Computed values

r²SCAN gives NiLiCsF₆ in P312 a calculated band gap of 2.49 eV.
HSE06 predicts that GaTa₄Si in I422 (lattice fixed to that of Zr₄GaSi) has a calculated band gap of 0.00 eV.
WC gives A15 AuTa₃ a calculated band gap of 0.00 eV. Measurements on it find a band gap of 0 eV (A15, a metal, no gap).
sX-LDA predicts that AlAs has a calculated band gap of 1.84 eV. In experiments on it, the band gap is 2.15 eV (zincblende, 300 K, indirect, excitonic gap, photoluminescence).
GW (G₀W₀@r2SCAN) predicts that TaAlCa₂O₆ in Fm3̄m has a calculated band gap of 5.78 eV.
r2SCAN+SOC predicts that M-TaYO₄ in C2/c (uniaxially strained by +3% along [100]) has a calculated band gap of 4.76 eV. Experiment gives unstrained TaYO4 (C2/c) a band gap of 5.0 eV (transmittance).
HSE06+D3(BJ) predicts that MoNbS₃Se in P3m1 (uniaxially strained by -1.5% along [112̄0]) has a calculated band gap of 0.00 eV.
HSE06 predicts that ordered Cd₀.₅Hg₀.₅O in R3̄m has a calculated band gap of 1.99 eV.
DSH gives Zn₂Mg₂BeTe₅ in R3m (uniaxially strained by -2.4% along [11̄00]) a calculated band gap of 3.02 eV.
evGW0@r2SCAN gives KInCl3 in R3 a calculated band gap of 4.54 eV.
rSCAN gives HfZrS₃Te in P3m1 (-0.5% isotropic strain within the (0001) plane) a calculated band gap of 0.00 eV.
HSE06 predicts that PtNi3Al4 in Im-3m has a calculated band gap of 0.00 eV.
RS-DDH predicts that C₃BrN in P2₁/m (lattice fixed to that of C₃ClN) has a calculated band gap of 5.82 eV.
HSEsol+SOC predicts that Ga₂ZnRu in P4/mmm has a calculated band gap of 0.00 eV.
PBEsol predicts that W3SiGe5 in C2 has a calculated band gap of 0.00 eV.
LDA predicts that LaYInAl in F-43m (on the lattice of LaYInZn) has a calculated band gap of 0.00 eV.
HSE12 predicts that WS in P6̄m2 has a calculated band gap of 0.00 eV.
r²SCAN predicts that Hg3ZnTe4 in I-42m has a calculated band gap of 0.00 eV.
HISS+SOC predicts that ordered InP₀.₈Sb₀.₂ in Imm2 (-3.6% isotropic strain within the (100) plane) has a calculated band gap of 1.41 eV.
PBEsol gives In2Au3Sb5 in R3m a calculated band gap of 0.00 eV.
GAM predicts that SbAlB₂P₄ in Pm (lattice fixed to that of GaAlB₂P₄) has a calculated band gap of 0.00 eV.
HSE06 predicts that ordered Zr₀.₅Ti₀.₅C in P3̄m1 (lattice fixed to that of ZrTiN₂) has a calculated band gap of 0.00 eV.
WC predicts that Cd3Hg2S4Se in R3m has a calculated band gap of 0.00 eV.
LC-ωPBE gives Al₂Ga₃P₄N in R3m a calculated band gap of 5.03 eV.
QSGW gives CsCl-type CsBr a calculated band gap of 7.54 eV. Experimentally, it has a band gap of 7.3 eV.
HSE06 gives ordered Hf₀.₇₅Ti₀.₂₅C in I4/mmm a calculated band gap of 0.00 eV.
r2SCAN+rVV10 gives GaIn₅As₂Sb₄ in C2 a calculated band gap of 0.00 eV.
HSE06 gives Cu₂Na in Fd3̄m a calculated band gap of 0.00 eV.
PBEsol gives Ga₄CdAs₄Te in R3m a calculated band gap of 0.00 eV.
rev-vdW-DF2 predicts that BaCO₃ in R3m (+1% biaxial strain parallel to (0001), zero out-of-plane strain) has a calculated band gap of 4.57 eV.
DD-r2SCANH gives LuLaCdSiO₆ in R3 a calculated band gap of 6.11 eV.
HSE06 predicts that In4As3Sb in R3m (-1.5% biaxial strain in the (0001) plane, other dimensions held) has a calculated band gap of 0.00 eV.